Task: estimate the AM05 result for a S_{N} center (next to 4 Mo and 2 W) in WMoN2 [Pmm2] (6.25% S).
Answer: density of electronic states g(E) within roughly 0.4 eV on either side of the Fermi level 0.541 states/eV per atom

Task: estimate the DFT-PBE result for SnGe4 [C2/m].
Answer: a-axis length 13.92 angstrom, length of lattice vector b 4.203 angstrom, cell parameter along the c axis 10.28 angstrom and conventional-cell β 119.2 degrees

Q: What does DFT-PBE give for Cs2HfS3 [P21/m]?
A: The electron band mass is 0.69 m0.

Q: What does BLYP give for a (001)-oriented surface of cubic titanium(IV) carbide (4.3 Å film)?
A: The work function is 3.54 eV.
Experiment gives it a work function of 3.8 eV ((001) face, experiment quoted from Oshima et al.).

Q: What does PBE+D3(BJ) give for a V_{Cd}^0 center in Mg2CdZnO4 [P3m1] (32-atom cell, from the pure elements) (remark: doubtful: it includes the strain energy of another functional's geometry)?
A: The ΔE_f is 4.76 eV.

Q: What does DFT-PBE give for a (110)-oriented surface of CrAu4 [I4/m] (4.6 Å film)?
A: The density of electronic states g(E) within roughly 0.2 eV on either side of the Fermi level is 0.536 states/eV per atom, the spin polarisation near the Fermi level is 47.29 % and the largest atomic spin magnetic moment is 3.404 μB.

Task: estimate the DFT-PBEsol result for the (110) surface of Fe5Co2Ni3 [P2/m] (8.5 Å film).
Answer: magnetization M 1.84 μB/atom

Task: estimate the DFT-PBE result for WMoSe2Te2 [P3m1].
Answer: calculated widest DOS gap near the Fermi level E_F 0.713 eV and calculated ε(lowest unoccupied) − ε(highest occupied) 0.713 eV

Q: What does DFT-PBE give for In4AsP3 [P-43m]?
A: The empirically estimated Vickers hardness is 4.467 GPa, the polycrystalline longitudinal sound velocity is 4.484 km s⁻¹, the transverse elastic wave velocity in the polycrystal is 2.486 km s⁻¹ and the θ_D from elastic constants is 274.2 K.

Q: What does HSE03 give for a Si_{Ge}^0 center in RuNiGeSi [P21] (32-atom cell)?
A: The calculated ε(lowest unoccupied) − ε(highest occupied) is 0.044 eV.

Q: What does DFT-PBEsol give for a (010)-oriented surface of Mn3Pd2Au [Cmmm] (12.0 Å film)?
A: The magnetization M is 2.16 μB/atom.

Q: What does DFT-PBE give for the (001) surface of Ti5Te4 [I4/m] (7.4 Å film)?
A: The mean nearest-neighbor separation is 2.732 angstrom, the film thickness t from the outermost nuclear positions is 6.103 angstrom and the smallest interatomic separation is 2.688 angstrom.

Q: What does DFT-PBEsol give for Zr2CN [P4/mmm]?
A: The transverse elastic wave velocity in the polycrystal is 5.107 km s⁻¹ and the θ_D from elastic constants is 728.7 K.

Q: What does DFT-r2SCAN give for a sheet of Cr2AsPS8?
A: The largest atomic spin magnetic moment is 2.994 μB and the E_mix (reference: CrPS4 and CrAsS4 sheets of the same type) is 2.659 meV/atom.

Q: What does DFT-PBEsol give for the (100) surface of BaSrHf2O6 [I-42m] (11.6 Å film)?
A: The mean nearest-neighbor separation is 2.131 angstrom, the film thickness t from the outermost nuclear positions is 10.67 angstrom and the smallest interatomic separation is 1.928 angstrom.

Task: estimate the DFT-PBEsol result for SnGe2Si21 [Cm].
Answer: volumetric mass density 2.851 g/cm³, mean nearest-neighbor separation 2.360 angstrom, a-axis length 14.43 angstrom, length of lattice vector b 11.62 angstrom, cell parameter along the c axis 6.693 angstrom and conventional-cell β 117.6 degrees